Simulation summary

Formula	Space group	System	Theory	Remark	Calculated optical bandgap (E_g^opt) [eV]	measured
O5S2Sm2Ti2	I4/mmm	structure relaxed at the r²SCAN level	G0W0 and the Wannier-Mott model, for the lowest exciton, which may be dark or indirect	with the binding by the Wannier–Mott model; 4f levels left out	2.24	band gap = 2.13 eV
iron trigallide	P42/mnm	structure relaxed at the r²SCAN level	G0W0 and the Wannier-Mott model, for the lowest exciton, which may be dark or indirect	estimated for the indirect exciton, with the direct one at 0.81 eV, and with the binding by the Wannier–Mott model	0.62	-
low-temperature argyrodite Ag8Se6Sn	-	structure relaxed at the r²SCAN level	G0W0 and the Wannier-Mott model, for the lowest exciton, which may be dark or indirect	it relaxed far from the starting structure; with the binding by the Wannier–Mott model	0.89	band gap = 0.8 eV (powder, optical absorption)
BaV2O6·H2O	P212121	on the r2SCAN structure	G0W0 and the Bethe-Salpeter equation, for the lowest exciton, which may be dark or indirect	-	3.45	-
stibnite (antimony trisulfide)	-	at the r2SCAN+rVV10 geometry	G0W0 and the Wannier-Mott model, for the lowest exciton, which may be dark or indirect	estimated for the indirect exciton, with the direct one at 2.00 eV, and with the binding by the Wannier–Mott model	1.87	band gap = 1.7 eV (antimonite)
ceria (CeO2)	Fm-3m	structure relaxed at the r²SCAN level	G0W0 and the Bethe-Salpeter equation, for the lowest exciton, which may be dark or indirect	estimated for the indirect exciton, with the direct one at 2.91 eV	2.80	band gap = 3.2 eV (approximate value)
weissbergite (thallium antimony sulfide)	P-1	at the r2SCAN+rVV10 geometry	G0W0 and the Wannier-Mott model, for the lowest exciton, which may be dark or indirect	with the binding by the Wannier–Mott model	2.10	band gap = 1.56 eV (300 K, indirect, reflectivity)
monoclinic gallium telluride	C2/m	at the r2SCAN+rVV10 geometry	G0W0 and the Wannier-Mott model, for the lowest exciton, which may be dark or indirect	with the binding by the Wannier–Mott model	1.89	band gap = 1.66 eV (monoclinic layered, photoluminescence)
chalcostibite copper antimony disulfide	-	at the r2SCAN+rVV10 geometry	G0W0 and the Wannier-Mott model, for the lowest exciton, which may be dark or indirect	with the binding by the Wannier–Mott model	1.57	band gap = 1.5 eV (approximate)
Ga4S7Sn	Pc	structure relaxed at the r²SCAN level	G0W0 and the Wannier-Mott model, for the lowest exciton, which may be dark or indirect	estimated for the indirect exciton, with the direct one at 3.80 eV, and with the binding by the Wannier–Mott model	3.60	band gap = 3.1 eV
Ga2S5Sn2	Pna21	structure relaxed at the r²SCAN level	G0W0 and the Wannier-Mott model, for the lowest exciton, which may be dark or indirect	with the binding by the Wannier–Mott model	2.58	Ga2S5Sn2 (orthorhombic): band gap = 2.02 eV
zirconium nickel tin half-Heusler	-	structure relaxed at the r²SCAN level	G0W0 and the Wannier-Mott model, for the lowest exciton, which may be dark or indirect	estimated for the indirect exciton, with the direct one at 1.29 eV, and with the binding by the Wannier–Mott model	0.71	band gap = 0.45 eV (half-Heusler, single crystal, optical reflectivity with Kramers-Kronig analysis)
BaS5Sn2	Pccn	at the r2SCAN+rVV10 geometry	G0W0 and the Wannier-Mott model, for the lowest exciton, which may be dark or indirect	estimated for the indirect exciton, with the direct one at 2.72 eV, and with the binding by the Wannier–Mott model	2.62	BaS5Sn2 (orthorhombic): band gap = 2.35 eV (single crystal, approximate value)
elpasolite cesium silver antimony chloride	-	at the r2SCAN+rVV10 geometry	G0W0 and the Bethe-Salpeter equation, for the lowest exciton, which may be dark or indirect	estimated for the indirect exciton, with the direct one at 3.51 eV	2.47	-
YVO4	I41/amd	on the r2SCAN structure	G0W0 and the Bethe-Salpeter equation, for the lowest exciton, which may be dark or indirect	-	3.94	band gap = 3.8 eV
chalcopyrite silver indium telluride	-	at the r2SCAN+rVV10 geometry	G0W0 and the Wannier-Mott model, for the lowest exciton, which may be dark or indirect	with the binding by the Wannier–Mott model	1.11	band gap = 0.97 eV (chalcopyrite, 300 K)
rocksalt silver bromide	-	structure relaxed at the r²SCAN level	r2SCAN with independent particles and G0W0's gap, where absorption reaches 1 per μm	by direct transitions alone, 1.51 eV above the indirect gap	4.12	band gap = 2.5 eV (powder, UV-vis diffuse reflectance)
palmierite-type barium orthovanadate	-	structure relaxed at the r²SCAN level	G0W0 and the Bethe-Salpeter equation, for the lowest exciton, which may be dark or indirect	estimated for the indirect exciton, with the direct one at 4.01 eV	3.81	optical gap = 3.57 eV (powder, diffuse reflectance edge)
AsCuPbS3	Pmn21	structure relaxed at the r²SCAN level	G0W0 and the Wannier-Mott model, for the lowest exciton, which may be dark or indirect	with the binding by the Wannier–Mott model	1.70	band gap = 1.33 eV (295 K)